Task: estimate the DFT-r2SCAN result for N7 Ti3 (I4/mmm).
Answer: mass density 3.45 g cm⁻³, cohesion energy 5.81 eV atom⁻¹ and DOS at the Fermi level 0.404 per eV per atom

Q: What does DFT-r2SCAN give for Al1 Ga2 N3 (Cmc21)?
A: The net magnetization is 0.00 μB/atom.

Q: What does DFT-r2SCAN give for Tl2BiSb (Fm-3m)?
A: The ΔE_f is 0.17 eV atom⁻¹.

Q: What does r2SCAN with independent particles and HSE06's gap give for wurtzite GaN (P63mc)?
A: The Abbe number (ν_d) is 22.2, the polarization anisotropy of the absorption onset is 0.02 eV, the independent-particle electronic dielectric constant is 4.94, the theoretical maximum solar cell efficiency for a film 500 nm thick is 2.6 % and the absorption coefficient at 589 nm is 0.00 per μm.
When it is measured, the electronic permittivity is 5.35 (wurtzite, high-frequency).

Task: estimate the r2SCAN+rVV10 result for CdBe4Te5 (P-4m2).
Answer: atomic volume 24.7 A^3/atom

Task: estimate the DFT-HSE06 result for In1 K1 Sb4 (Fdd2).
Answer: theoretical E_g^dir 0.89 eV

Q: What does Boltzmann equation in r2SCAN+rVV10 give for In1 N1 S2 Zn2 (Imm2) (temperature: 300)?
A: The isotropically averaged lattice contribution to the thermal conductivity at 300 K (vdW-corrected r2SCAN) is 19.4 W/m-K, the r2SCAN BTE phonon thermal conductivity κ_ph in the direction of poorest heat conduction at 300 K is 16.20 W/m-K, the max-to-min anisotropy ratio of the phonon thermal conductivity at 300 K from r²SCAN BTE calculations is 1.50, the mean fractional phonon linewidth at T = 300 K from r²SCAN Boltzmann transport calculations is 1.00 % and the relative coherence contribution to the lattice thermal conductivity at 300 K (BTE, r2SCAN) is 0.00 %.

Task: estimate the DFT-r2SCAN result for schiavinatoite (NbBO4).
Answer: mass density 5.23 g cm⁻³, energy relative to competing phases -53 meV atom⁻¹ and cohesion energy 6.80 eV atom⁻¹
Experimentally, NbBO4 (I41/amd) has a density of 5.27 g/cm³ (zircon type, X-ray density).

Task: estimate the DFT-HSE06 result for Al2 Li1 N4 Nb1 (Pmn21).
Answer: theoretical band-gap energy 4.23 eV

Task: estimate the DFT-r2SCAN result for As1 Ni3 (I-4).
Answer: ΔE_f -0.16 eV atom⁻¹

Task: estimate the Boltzmann equation in r2SCAN result for O7 Pd3 Zn1 (Pnma) (temperature: 300).
Answer: r2SCAN BTE lattice thermal conductivity at 300 K, averaged over x, y and z 26.35 W/m-K, mean relative phonon linewidth at 300 K (r2SCAN) 0.6 % and relative coherence contribution to the lattice thermal conductivity at 300 K (BTE, r2SCAN) 2.00 %

Q: What does DFT-r2SCAN give for Cs2 Li1 O4 V1 (Cmc21)?
A: The atomic volume is 18.9 A^3/atom.
In experiments on Cs2 Li1 O4 V1 (Cmc21), the volume is 19.02 Å³/atom (diffraction).